{"formula": "silver pyrosulfate (Ag2S2O7)", "sg": "P-1, no. 2", "xc": "r2SCAN+rVV10", "compression modulus [GPa]": 47}
{"formula": "MoLaO4", "sg": "C2/c, no. 15", "case": "(010) facet", "xc": "the study of adsorption in HSE06+D4 (starting from r2SCAN's structures)", "energy of adsorption of H2O from the D4-corrected HSE06 hybrid functional [eV]": -0.99}
{"formula": "Ga4Fe3V9", "sg": "P-43m, no. 215", "xc": "r2SCAN", "E_form [eV atom⁻¹]": -0.18}
{"formula": "Ca2Bi", "sg": "I4/mmm", "xc": "r2SCAN+rVV10", "cell volume per atom [A^3/atom]": 32.6, "experiment": "volume = 30.71 Å³/atom (diffraction)"}
{"formula": "SiSeS", "sg": "P21/c", "case": "Zn on Si's site", "xc": "r2SCAN+rVV10, against HSE06's band edges", "donor ionization energy [eV]": 3.27}
{"formula": "Ca3Fe2Re2O12", "sg": "P1", "xc": "r2SCAN", "compression modulus [GPa]": 154}
{"formula": "Zn3Pd2Sr", "sg": "P6/mmm, no. 191", "case": "(30-31) facet", "xc": "r2SCAN", "surface energy γ [J/m^2]": 1.02}
{"formula": "yttrium borate (YBO3)", "sg": "Cmcm, no. 63", "xc": "an optimally tuned hybrid with spin-orbit coupling", "calculated E_g [eV]": 8.47}
{"formula": "Sn2InBr5", "sg": "I4/mcm, no. 140", "case": "neutral indium monovacancy, In-rich growth conditions", "xc": "r2SCAN", "E_f [eV]": 1.99}
{"formula": "Ti2Si3", "sg": "Fmmm", "xc": "r2SCAN", "E_form [eV atom⁻¹]": -0.55}
{"formula": "Y2Sr2O5", "sg": "C2/m, no. 12", "xc": "HSE06", "calculated E_g [eV]": 4.83}
{"formula": "Ga2Zn2Tb", "sg": "I4/mmm, no. 139", "xc": "r2SCAN", "mass density [g/cm³]": 7.96, "energy above the lowest-energy combination of other phases [meV atom⁻¹]": -39, "N(E_F) [per eV per atom]": 0.21}